DFT results

PBEsol predicts that hexagonal MoHfN$_2$ in P$\bar{6}$m2 (+1% equibiaxial strain in (0001)) has a volume of 10.7 Å³ per atom.
rVV10 predicts that trigonal BiSnBr in P3m1 has a volume of 31.2 Å³ per atom.
PET-OMat-S (machine-learned potential) predicts that Si-III has a volume of 18.4 Å³ per atom. Experiment gives Si (Ia-3) a volume of 18.26 Å³/atom (diffraction).
r²SCAN+D3(BJ) predicts that monoclinic BiS$_2$ in C2/m has a volume of 24.0 Å³ per atom.
PBEsol predicts that CuPt-ordered In$_{0.5}$Ga$_{0.5}$P has a volume of 22.7 Å³ per atom.
PBEsol gives tetragonal ordered Sr$_{0.5}$Ca$_{0.5}$RuO$_3$ in I$\bar{4}$2m (under 12 GPa) a volume of 10.9 Å³ per atom.
MACE-MPA-0 (machine-learned potential) gives orthorhombic PtZrSi$_2$ in Pmn2$_1$ (+2.4% equibiaxial strain in (001)) a volume of 16.1 Å³ per atom.
PBEsol gives orthorhombic CrLaGe$_2$ in Cmcm a volume of 20.7 Å³ per atom.
PBE predicts that rhombohedral Cs$_2$O in R$\bar{3}$m (uniaxially strained by -1.5% along [1$\bar{1}$00]) has a volume of 39.0 Å³ per atom. Experimentally, unstrained Cs2O (R-3m) has a volume of 33.10 Å³/atom (diffraction).
MS2 gives monoclinic WSnO$_5$ in Cc a volume of 12.0 Å³ per atom.
PBE gives orthorhombic ordered W$_{0.5}$Mo$_{0.5}$N in Pmm2 (+2% equibiaxial strain in (010)) a volume of 10.6 Å³ per atom.
PW91 gives C15 Ir$_2$Sr (+2% equibiaxial strain in (001)) a volume of 19.8 Å³ per atom.
SevenNet-l3i5 (machine-learned potential) predicts that rhombohedral Ga$_3$GdO$_6$ in R3 has a volume of 11.2 Å³ per atom.
PBE gives monoclinic ordered Mg$_{0.5}$Cd$_{0.5}$WO$_4$ in P2 a volume of 12.2 Å³ per atom.
PBEsol predicts that InCuTa2O6 in R32 has a volume of 12.0 Å³ per atom.
LDA gives hexagonal Sr in P6$_3$/mmc a volume of 48.6 Å³ per atom. Measurements on Sr (Fm-3m) find a volume of 56.32 Å³/atom (diffraction).